Computed values

compound; symmetry; system; method; remark; result; experimental value
Mg₄NiZn; Fmmm, No. 69; Au incorporated on the Zn sublattice, 1 in 4; DFT-PBEsol; -; substitution energy E_sub -1.21 eV; -
BaZnSi; P6₃/mmc, No. 194; Ga incorporated on the Si sublattice, 12.5% Ga; v2-sregTM; -; N(E) within ~0.4 eV of EF 0.468 states/eV per atom; -
ordered Ba₂Si₀.₅Ge₀.₅; R3̄m, No. 166; (112̄0) face, 11.1 Å film; GAM; -; workfunction 2.53 eV; -
CoPtPdNi; I4̄m2, No. 119; -; DFT-r2SCAN; doubtful: the cell isn't fully relaxed; "N(E) within ~0.2 eV of EF 1.210 states/eV per atom; avg. Fermi velocity vF 2.809 10⁵ m/s; spin polarisation of the electronic states near the Fermi level -72.43 %; largest local magnetic moment (spin contribution) 2.220 μB"; -
Ti2WNi; Fm-3m; Zr substituting for Ti, 1 in 16; HISS; -; N(E) within ~0.4 eV of EF 0.378 states/eV per atom; -
CaLa₃Pt₂; Pmc2₁, No. 26; (110) face, 4.3 Å film; DFT-HSE06; -; workfunction 2.75 eV; -
Au4Ag; I4/m; -; r2SCAN-L; doubtful: it includes the strain energy of another functional's geometry; formation energy -0.04 eV/atom; -
LaBi₃; I4/mmm, No. 139; (100) face, 11.8 Å film; TM; -; workfunction 3.76 eV; -
SrCoZnP; P4/nmm, No. 129; (101) face, 3.5 Å film; DFT-r2SCAN; -; calculated band gap 0.00 eV; -
Fe₇Ni₂; -; (0001) film, about 7 Å thick ({111} on the underlying cubic axes), with Co for the outermost Fe; PBEsol+DMFT; -; calculated band gap 0.00 eV; -
Ta₂Nb₄As₃P₃; Cm, No. 8; Si incorporated on the P sublattice (next to 5 Nb and 1 Ta), 1 in 9; BEEF-vdW; -; N(E) within ~0.4 eV of EF 0.320 states/eV per atom; -
ilmenite-type calcium tin oxide; -; Pd incorporated on the Sn sublattice, 1 in 8; DFT-HSE06; -; "calculated maximum gap around the Fermi energy 4.127 eV; calculated E_LUMO − E_HOMO 4.127 eV"; undoped CaSnO3 (R-3): band gap 4.4 eV (powder, optical absorption)
Mn₃Ga₂Al₂; C2/m, No. 12; (100) face, 8.1 Å film; DFT-PBEsol; -; surface energy 1.81 J/m2; -
IrCo₅Al₆; Cmmm, No. 65; (010) face, 18.2 Å film; DFT-r2SCAN; -; "average nearest-neighbor distance 2.432 Å; film thickness measured between the outermost atomic centers 16.42 Å; shortest interatomic distance 2.363 Å"; -
RuAgCu2; -; (11-20) film, about 8 Å thick; DFT-PBEsol; -; "N(E) within ~0.2 eV of EF 0.778 states/eV per atom; spin polarisation of the electronic states near the Fermi level 4.04 %"; -
PtNi₂CuAl₂; P4mm, No. 99; (110) face, 6.2 Å film; DFT-r2SCAN; -; "average nearest-neighbor distance 2.443 Å; film thickness measured between the outermost atomic centers 4.385 Å; shortest interatomic distance 2.343 Å"; -